First-principles data

We ran DFT (PBE) on the (001) face of MgCuGe in P4/nmm and found that its ΔE_ads of H* (GGA-PBE) is 0.05 eV.
We ran the Bethe-Salpeter equation (on r2SCAN's bands) on cuprous aluminum tetrabromide in P-42c (gap: HSE06) and found that its Bethe-Salpeter binding energy Eb of the first singlet exciton is 0.743 eV, its energy separation from S1 to the first bright excitonic state is 0.000 meV, its offset above S1 of the lowest singlet exciton that is not optically dark is 0.000 meV, its first bright exciton's total oscillator strength is 0.56 per nm³ and its oscillator strength of the first bright exciton along its strongest polarization direction is 1.7 per nm³.
In experiments on HgCl2 (Pnma), the formation enthalpy is -224.3 kJ/mol (orthorhombic). When mercury dichloride in Pnma is calculated with HSE06+D3, the formation energy from the elements is -0.80 eV/atom.
When the (111) face of LaPt in Cmcm is calculated with r2SCAN meta-GGA, the surface energy γ is 0.89 J/m2.
We ran r2SCAN meta-GGA on Sr2MgNi2 in P4/mbm and found that its maximum magnetic moment on an individual atom is 0.31 μ_B, its magnetisation μ0M is 0.05 T, its spin polarization ratio at the Fermi energy (absolute value) is 10 % and its energy gain of the FM state over the most stable alternative spin configuration is 5 meV per magnetic atom.
We ran r2SCAN meta-GGA on CsCl-type MgRh in Pm-3m and found that its total magnetic moment per atom is 0.00 μB per atom.
We ran r2SCAN meta-GGA on Li3Pd2H2 in I4/mmm and found that its cell volume per atom is 10.5 Å³ per atom.
When interstitial H in TiW2B4 in Pmma is calculated with r2SCAN meta-GGA, the binding energy Eb of one inserted H atom is -1.59 eV, the V(host + one H atom) − V(host) is 1.9 Å3 and the net cell magnetic moment change ΔM for one added H atom is 0.00 μ_B.
When LaPtGe in I4_1md is calculated with r2SCAN+rVV10, the cell volume per atom is 22.8 Å³ per atom.
When LuIrPo in F-43m is calculated with r2SCAN+rVV10, the cell volume per atom is 23.5 Å³ per atom.
When the (110) face of CsCl-type thallous chloride is calculated with HSE06, with the vacuum from r2SCAN+rVV10, the ionisation energy calculated with HSE06 is 5.88 eV and the electron affinity (EA) from the HSE06 hybrid functional is 3.15 eV.
We ran HSE06 hybrid DFT on KCuNb2O6 in C2/m and found that its calculated direct gap Eg^dir is 3.19 eV.
When NC–Si(NH)–O–Si–Cl dimers at −1% strain is calculated with VASP (PBE, initial state), the ΔEB(N 1s) is -0.46 eV, the left-atom Si 2p BE shift is 0.69 eV and the Si 2p binding energy shift of the right atom is 1.01 eV.
When BeNiF6 in P-1 is calculated with r2SCAN meta-GGA, the cell volume per atom is 10.9 Å³ per atom.
We ran r2SCAN meta-GGA on Zr4Ir4Sn2Sb2O in Cmm2 (non-spin-polarized) and found that its density is 10.34 g/cm^3, its cohesive energy (E_coh) is 6.03 eV/atom and its density of states at the Fermi energy is 0.708 per eV per atom.
We ran r2SCAN+rVV10 on Ta2SiB2 in Cmmm (non-spin-polarized) and found that its density is 11.96 g/cm^3, its cohesive energy (E_coh) is 7.28 eV/atom and its density of states at the Fermi energy is 0.41 per eV per atom.
We ran r2SCAN meta-GGA on PbFCl-type NdSeF (remark: 4f levels left out) and found that its calculated bandgap energy is 1.37 eV.
We ran r2SCAN+rVV10, quasi-harmonic to first order on Ag2ZnBr4 in Fd-3m and found that its αV/3 at room temperature (r2SCAN) is 14.5 ×10⁻⁶ K⁻¹, its linear thermal expansivity α averaged from 300 K to 1000 K using the r2SCAN meta-GGA is 14.8 ×10⁻⁶ K⁻¹ and its average Grüneisen parameter at room temperature (r2SCAN) is 1.24.
We ran r2SCAN+rVV10 on the (010) face of Zr2TaNb in Immm and found that its electron work function is 4.03 eV.
When the (011) face of indium orthovanadate in Cmcm is calculated with band alignment in G0W0 (on r2SCAN's bands), the G0W0 electron affinity of the most stable surface is 4.09 eV.
When YAlO3 (orthorhombic distorted perovskite (Pbnm), Pnma) is measured, the electronic permittivity is 3.625 (single crystal, along b, 300 K, spectroscopic ellipsometry). When yttrium monoaluminate in R-3c is calculated with r2SCAN meta-GGA, the ε∞ (r2SCAN) is 3.95.
When Sc2HfTe5 in C2/m is calculated with HSE06 hybrid DFT, the calculated bandgap energy is 0.38 eV.
We ran our DFT code (PBEsol) on Si: the Si(001) surface with 1 O, 1 Si and 1 H added, structure fd48ff and found that its energy relative to the starting structure is -1.50 eV.
When the (010) face of BaLaSnS in Cmcm is calculated with r2SCAN meta-GGA, the surface energy γ is 0.39 J/m2.
We ran r2SCAN+rVV10 on Sr3SbBO3 in P6_3/mmc and found that its cell volume per atom is 20.9 Å³ per atom.
We ran VASP (PBEsol) on GaSb, doped with 10^16.5 cm⁻³ Si and 10^17.5 cm⁻³ O, grown at 700 °C with anion share 0.5 (remark: in holes, at the solubility limit) and found that its log₁₀(doping limit/cm⁻³) is 19.55.
We ran r2SCAN meta-GGA on NiPdBi2 in P-3m1 and found that its density is 11.56 g/cm^3, its decomposition energy ΔEd (compound minus competing phases) is 30 meV/atom, its cohesive energy (E_coh) is 3.46 eV/atom and its density of states at the Fermi energy is 0.57 per eV per atom.
When Nb5Se6S4 in P-6m2 is calculated with DFT (PBE), the formation energy from the elements is -0.94 eV/atom.
When the (110) surface of BaAcTl2 in Fm-3m is calculated with r2SCAN+rVV10, the surface energy γ is 0.64 J/m2.
We ran r2SCAN meta-GGA on the (10-10) face of CaNiAl4Si2 in P-3m1 (non-spin-polarized) and found that its surface energy γ is 1.19 J/m2.
We ran r2SCAN meta-GGA on CaLa3H11 in Pm-3m and found that its formation energy from the elements is -0.66 eV/atom.
We ran r2SCAN meta-GGA on HeAl8 in Fm-3m (non-spin-polarized) and found that its formation energy from the elements is 0.41 eV/atom.